With PBEsol, we obtain for the (110) surface of RuCo3Al4 (P4/mmm) (10.1 Å film) an avg. NN distance rNN of 2.441 angstrom, an extent of the slab's atomic coordinates along the surface normal of 8.316 angstrom and a shortest interatomic distance d_min of 2.379 angstrom.

Calculations on the (100) surface of orthorhombic TiSi (Cmmm, orthorhombic) (14.5-Å-thick slab) with BLYP yield a density of states within about 0.2 eV of the Fermi energy of 0.643 states/eV per atom.

With PBEsol, we obtain for neutral V_N (site 2 of 2) in beta-Ge3N4 (P6_3/m, hexagonal) (28-atom host supercell) an average outward breathing displacement of the defect's nearest neighbours of -0.107 angstrom and a maximum change in position of a host atom of 0.108 angstrom.

With PBEsol, we obtain for the (010) surface of orthorhombic ordered ZrSi0.5Ge0.5 (Pmn2_1, orthorhombic) (7.0-Å-thick slab) a specific surface energy of 2.26 J/m^2.

With PBE, we obtain for the (11-20) surface of TiHfCN (R3m) (6.3 Å film) a WF of 3.01 eV.

With PBE, we obtain for a neutral Se vacancy in Se (P3121) (under -0.8% of biaxial strain in the (0001) plane, 27-atom cell, from the pure elements) (remark: doubtful) an E_f of 0.87 eV.

Calculations on tetragonal Al6TaTi (P4/mmm, tetragonal) with PBEsol yield a density of states within about 0.4 eV of the Fermi energy of 0.305 states/eV per atom.

With PW91, we obtain for the (11-20) surface of θ-TaN (10.2-Å-thick slab) a density of states within about 0.2 eV of the Fermi energy of 0.414 states/eV per atom.

Calculations on a sheet of Ga2TeSe (R3m) (3 layers) with LDA (remark: doubtful) yield an electron affinity (EA) of 4.05 eV.

Calculations on Cr_W in orthorhombic MoW2Si6 (Fmmm, orthorhombic) (on 1 of 6 sublattice sites) with PET-OMat-S (machine-learned potential) yield a substitutional energy of 0.14 eV.

With PBE+D3(BJ), we obtain for the (110) surface of GaSb (8.6-Å-thick slab) (remark: doubtful: it includes the strain energy of another functional's geometry) a specific surface energy of 0.67 J/m^2.

Calculations on the (110) surface of tetragonal FeCrV2 (P4/mmm, tetragonal) (8.1-Å-thick slab) with PBE (remark: doubtful: it includes the strain energy of another functional's geometry) yield a specific surface energy of 2.89 J/m^2.

Calculations on Sb_W in hexagonal WNbS4 (P-6m2, hexagonal) (on 1 of 4 sublattice sites) with PBE+D3(BJ) yield an a of 3.306 angstrom, a c lattice constant of 11.87 angstrom, a mean dopant-site bond length (CN = 6) of 2.571 angstrom and a relative change in volume per atom of 4.160 %.

With PBEsol, we obtain for MgZn4O5 (Cm) an E_f of -1.73 eV atom⁻¹.

Calculations on the (111) surface of LuGa3 (Pm-3m) (4.8 Å film) with r2SCAN yield an avg. NN distance rNN of 2.671 angstrom, an extent of the slab's atomic coordinates along the surface normal of 2.584 angstrom and a shortest interatomic distance d_min of 2.617 angstrom.

With HSE06, we obtain for rhombohedral Sn2SbCl (R-3m, rhombohedral) a computed HOMO-LUMO gap of 0.046 eV.

Calculations on trigonal NbSiC2 (P3m1, trigonal) with PBEsol yield an a of 3.205 angstrom and a c lattice constant of 21.74 angstrom.

With PBEsol, we obtain for hexagonal WO3 (P6/mmm, hexagonal) an a of 7.392 angstrom, a c lattice constant of 3.801 angstrom, a theoretical density of 6.420 g/cc, an avg. NN distance rNN of 1.902 angstrom and a shortest interatomic distance d_min of 1.901 angstrom. Measurements on it find a = 7.298, c = 3.899 Å (diffraction). Measurements on WO3 (P21/c) find a density of 7.13 g/cm³.

Calculations on In_Cd (next to 4 Te) in orthorhombic Cd2Mg2STe3 (Pmm2, orthorhombic) (on 1 of 8 sublattice sites) with r2SCAN (remark: doubtful) yield a total spin magnetic moment of the cell of 0.493 μ_B and a maximum site-projected spin moment of 0.124 μ_B.

Calculations on a neutral Li interstitial in zinc-blende GaN (F-43m) (32-atom cell, N-rich) with SevenNet-0 (machine-learned potential) yield an E_f of 1.09 eV.

With PBEsol, we obtain for triclinic Sb2Se25 (P1, triclinic) (short dopant–dopant distance) (remark: doubtful) a pair association energy (negative favors association) of 0.420 eV.

Calculations on WC-type NbN (P-6m2, hexagonal) with PBE yield a density of states within about 0.4 eV of the Fermi energy of 0.131 states/eV per atom, a modulus of rigidity (Hill average) of 213.1 GPa, an aggregate Young's modulus Y (VRH) of 521.2 GPa, a C11 of 565.5 GPa, a C12 of 204.4 GPa and a C13 of 131.9 GPa. When NbN (hexagonal epsilon-NbN, P63/mmc) is measured, the shear modulus is 200.5 GPa (ceramic, 300 K, ultrasonic interferometry). When NbN (ε, hexagonal, P63/mmc) is measured, the Young's modulus is 480 GPa.

Calculations on a two-dimensional (2D) nanosheet of orthorhombic PbBr2 (Pnma, orthorhombic) (number of layers: 1) with LDA yield an average electron effective mass of 0.30 m₀.

With PBE, we obtain for the (001) surface of open-framework Si (Si24) (Cmcm) (6.3 Å film, hydrogen-capped) (remark: doubtful: it includes the strain energy of another functional's geometry) a surface energy referenced to the bulk and molecular H2 of 0.071 J/m^2.